When an ultrathin sheet of triclinic CuC₃NH₄I (P-1) (1 ML) is calculated with HISS, the calculated smallest direct gap is 2.693 eV.
When monoclinic Cs₂CaZn₂Se₂S₂ (C2/m) is calculated with HSE06, the bulk modulus is 26 GPa.
When tetragonal MnPtPd₂ (P4/mmm) is calculated with r2SCAN, the density of states within about 0.4 eV of the Fermi level is 0.741 states/eV per atom, the spin polarisation near the Fermi level is -6.31 % and the largest spin moment on one atom is 4.054 μB.
When a B dopant on a Ga site (site 6 of 6) in rhombohedral ordered In₀.₂₅Ga₀.₇₅P₀.₈₇₅As₀.₁₂₅ (R3m) (1 of 18 replaced) is calculated with r2SCAN+SOC (remark: doubtful: it includes the strain energy of another functional's geometry), the substitution energy is 1.66 eV.
When the ilmenite-type calcium stannate(10-11) surface (film 13.6 angstroms in thickness) is calculated with HISS+SOC, the calculated smallest direct gap is 4.670 eV.
We ran PBEsol on a (110)-cut slab of MgScZr₂ (thickness of about 9 Å, with substitution of the outermost Mg by Zn) and found that its mean distance to the nearest neighbour is 2.935 Å, its height between the outermost atoms is 6.711 Å and its distance from a replaced site to the nearest atom of the rest of the film is 2.853 Å.
When the (10-11) surface of In2Se (P-3m1) (8.9 Å film) is calculated with HSE06, the density of states within about 0.2 eV of the Fermi level is 0.273 states/eV per atom.
We ran r2SCAN+SOC on monoclinic Ba₈AuIn₂ (C2/m) and found that its density of states within about 0.4 eV of the Fermi level is 0.912 states/eV per atom.
We ran r2SCAN+D4 on a neutral Ag vacancy (site 4 of 6) in tetragonal Ag₁₅In₄Sb (P4/mmm) (40-atom host supercell) and found that its density of states within about 0.4 eV of the Fermi level is 0.294 states/eV per atom.
When the orthorhombic trinickel phosphide(001) surface (Cmcm) (film 13.1 angstroms in thickness) is calculated with r2SCAN+rVV10, the work function is 4.13 eV.
We ran HSE06 on a neutral Rh vacancy (9-fold site) in hexagonal HfRhSn (P-62c) (36-atom host supercell) and found that its density of states within about 0.4 eV of the Fermi level is 0.268 states/eV per atom.
When an ultrathin sheet of monoclinic ordered W₀.₅Mo₀.₅STe (P2/m) (3 ML) is calculated with HISS, the calculated band gap is 0.93 eV.
We ran PBEsol on an In dopant on an Al site in rhombohedral Mo₃Co₃Al₂ (R32) (1 of 8 replaced) and found that its density of states within about 0.4 eV of the Fermi level is 0.893 states/eV per atom.
When a Cl dopant on a S site (10-fold site) in monoclinic Sr₂Sb₂O₂S₃ (C2/m) (1 of 9 replaced) is calculated with r2SCAN, the lattice constant a is 13.26 Å, the lattice constant b is 3.874 Å, the lattice constant c is 9.327 Å, the mean distance from the doped site to its 10 nearest neighbours is 3.308 Å and the change in volume per atom is 2.894 %.
We ran r2SCAN+rVV10 on a Pt dopant on a Cu site in tetragonal TiWNiCu (P4mm) (1 of 8 replaced) (remark: doubtful) and found that its net spin moment of the cell is 6.412 μB.
When neutral interstitial Zr in orthorhombic Zr₂Sn (Pnma) (supercell of 24 atoms, under zirconium-rich conditions) is calculated with r2SCAN, the formation energy is 4.68 eV.
When a neutral Rb vacancy in orthorhombic Rb₂CdPb (Cmcm) (32-atom host supercell) is calculated with PBEsol (remark: doubtful: the moment doesn't fit the electron count, so bands are partly filled on this k-mesh), the net spin moment of the cell is 0.750 μB and the largest spin moment on one atom is 0.071 μB.
We ran r2SCAN+rVV10 on an ultrathin sheet of RhSbS₃ and found that its ionization energy is 5.22 eV.
When the (110) surface of Ge4SeTe3 (P2/c) (10.4 Å film) is calculated with HSEsol (remark: doubtful: the cells may differ in a second way, such as a distortion that only some of them made, so their differences needn't come from the stated change), the calculated smallest direct gap is 1.265 eV.
When the tetragonal CsK₂OsO₄(100) surface (I-4m2) (film 9.6 angstroms in thickness) is calculated with HSE06, the magnetic moment is 0.12 μB per atom.
We ran optB86b-vdW on a Sn dopant on a P site (site 3 of 3) in monoclinic ordered Ga₀.₆Al₀.₄P (C2) (1 of 15 replaced) and found that its calculated widest gap near the Fermi level is 1.207 eV and its calculated gap between filled and empty levels is 0.000 eV.
When a Pt dopant on a Mo site in monoclinic molybdenum monoboride (C2/c) (1 of 14 replaced) is calculated with HSE06, the density of states within about 0.4 eV of the Fermi level is 0.333 states/eV per atom.
When a neutral Ru antisite on the Pd site in tetragonal ZrRuPdGa (I-4m2) (32-atom host supercell) is calculated with r2SCAN+rVV10, the density of states within about 0.4 eV of the Fermi level is 0.346 states/eV per atom.
When ε-indium monoselenide is calculated with LDA, the calculated gap between filled and empty levels is 0.186 eV.
When a neutral Ta vacancy (site 2 of 3) in orthorhombic ordered Ta₁.₅Nb₀.₅WRu (Pmm2) (32-site supercell, all Δμ = 0 relative to the elemental phases) is calculated with r2SCAN+SOC (remark: doubtful: it includes the strain energy of another functional's geometry), the formation energy is 4.29 eV.
When a (100) film of AgAl (about 9 Å thick ({110} on the underlying cubic axes), with Ga for the outermost Al) is calculated with vdW-DF2, the work function is 4.58 eV.
When an Al dopant on a Pb site in cubic FrPbF₃ (Pm-3m) (1 of 7 replaced) is calculated with r2SCAN, the calculated widest gap near the Fermi level is 4.155 eV and the calculated gap between filled and empty levels is 0.000 eV.
When monoclinic InGaAlN₃ (Cc) is calculated with LDA (remark: doubtful: it includes the strain energy of another functional's geometry), the formation energy is -0.92 eV per atom.
When cubic RuIr₇ (Fm-3m) is calculated with r2SCAN+rVV10, the density of states within about 0.4 eV of the Fermi level is 0.900 states/eV per atom.
When cubic Cu₂P (Fm-3m) is calculated with MACE-MPA-0 (machine-learned potential), the shear modulus (Hill average) is 45.16 GPa, the Young's modulus (Hill average) is 119.3 GPa, the elastic constant C11 is 158.9 GPa, the elastic constant C12 is 87.21 GPa, the elastic constant C44 is 52.72 GPa and the Poisson's ratio (Hill average) is 0.321.
When V substituting for Nb in A15 Nb3Ge (Pm-3n) (1 in 24) is calculated with r2SCAN, the density of states within about 0.4 eV of the Fermi level is 1.047 states/eV per atom.
We ran HSE06 on monoclinic strontium metaniobate (C2/m) and found that its calculated widest gap near the Fermi level is 5.200 eV and its calculated gap between filled and empty levels is 5.200 eV. As measured, SrNb2O6 (P21/c) has a band gap of 4.18 eV (powder, UV-vis diffuse reflectance absorption edge).